PdAs2 [Pa-3]
functional: r²SCAN
formation energy per atom: -0.36 eV per atom

WMoSe2Te2 [Pmn21]
functional: r2SCAN+rVV10
remark: doubtful: it includes the strain energy of another functional's geometry
formation energy per atom: -0.38 eV per atom

In$_2$Ga$_4$P$_3$As$_3$ [#8]
functional: PET-OMAD-S (machine-learned potential)
formation energy per atom: -0.28 eV per atom

Hf$_4$Ti$_3$N$_7$ [#166]
functional: SevenNet-0 (machine-learned potential)
formation energy per atom: -1.79 eV per atom

W2TeCrO12 [Pm]
functional: PBE
formation energy per atom: -1.59 eV per atom

AlGa$_3$P$_2$As$_2$ [#6]
functional: vdW-DF
formation energy per atom: -0.46 eV per atom

BaSrTi$_2$O$_6$ [#160]
functional: r²SCAN
formation energy per atom: -3.43 eV per atom

KTlAg6Se4 [Cm]
functional: r²SCAN
formation energy per atom: -0.37 eV per atom

Bi$_5$SbTe$_8$Se, atomically thin sheet
functional: PET-OMat-S (machine-learned potential)
formation energy per atom: -0.22 eV per atom

In$_3$AlO$_6$ [#146]
functional: PBEsol
formation energy per atom: -1.99 eV per atom

Ti3Co2PdGe3 [Amm2]
functional: PBE
remark: doubtful: it includes the strain energy of another functional's geometry
formation energy per atom: -0.56 eV per atom

Ti$_3$SnO$_8$ [#156]
functional: PBEsol
formation energy per atom: -2.61 eV per atom

GaScIn2O6 [R3]
functional: MACE-MPA-0 (machine-learned potential)
formation energy per atom: -2.24 eV per atom

TaS2 [R-3m], sheet, 1 layer
functional: LDA
remark: doubtful: it includes the strain energy of another functional's geometry
formation energy per atom: -1.15 eV per atom

Na$_3$LiC$_2$O$_6$ [#8]
functional: r²SCAN
remark: doubtful: it includes the strain energy of another functional's geometry
formation energy per atom: -1.89 eV per atom

Ba$_2$N$_2$C$_2$S$_2$ICl [#6]
functional: PBEsol
formation energy per atom: -1.02 eV per atom

InGa$_2$Al$_2$As$_5$ [#160]
functional: PBEsol+D3(BJ)
remark: doubtful: it includes the strain energy of another functional's geometry
formation energy per atom: -0.28 eV per atom

SrAg2Au3 [Cmmm]
functional: PBEsol
formation energy per atom: -0.37 eV per atom

Mg$_3$ZnS$_4$ [#166]
functional: PET-OMAD-S (machine-learned potential)
formation energy per atom: -1.25 eV per atom

Pt$_4$GeSi$_3$ [#6]
functional: r²SCAN
formation energy per atom: -0.63 eV per atom

TaN [#187]
functional: PET-OMAD-S (machine-learned potential)
formation energy per atom: -1.36 eV per atom
measured: TaN (phase not stated): formation enthalpy -58.2 kcal/mol (298 K)

HfNbTi$_2$O$_8$ [#89]
functional: PBEsol
formation energy per atom: -3.07 eV per atom

Sc2Al2SiO8 [C2/m]
functional: PBEsol
formation energy per atom: -3.08 eV per atom

Co$_3$Ni$_2$Si$_{10}$ [#166]
functional: r2SCAN+rVV10
remark: doubtful: it includes the strain energy of another functional's geometry
formation energy per atom: -0.43 eV per atom

GeBiSbSe$_4$ [#160]
functional: r2SCAN+rVV10
remark: doubtful: it includes the strain energy of another functional's geometry
formation energy per atom: -0.28 eV per atom

MnPdGe [#189]
functional: PBEsol
formation energy per atom: -0.31 eV per atom

rock-salt LuS [Fm-3m]
functional: PBEsol
formation energy per atom: -2.02 eV per atom
measured: formation enthalpy -416.6 kJ/mol, or -2.159 eV/atom (powder, 298 K, Knudsen effusion mass spectrometry with Gibbs-Duhem integration)

InBP$_2$ [#160]
functional: PBEsol
formation energy per atom: 0.14 eV per atom

Na$_2$FeCdAs$_2$ [#115]
functional: SevenNet-0 (machine-learned potential)
formation energy per atom: -0.17 eV per atom

In4As3P [P-43m]
functional: PBE
formation energy per atom: -0.23 eV per atom

Mn3Co3Si2 [R-3m]
functional: SevenNet-0 (machine-learned potential)
formation energy per atom: -0.35 eV per atom

SrCeO3 [P3m1]
functional: PBE
formation energy per atom: -3.09 eV per atom
measured: SrCeO3 (Pnma): formation enthalpy -1687 kJ/mol (298.15 K, solution calorimetry in HCl + KI)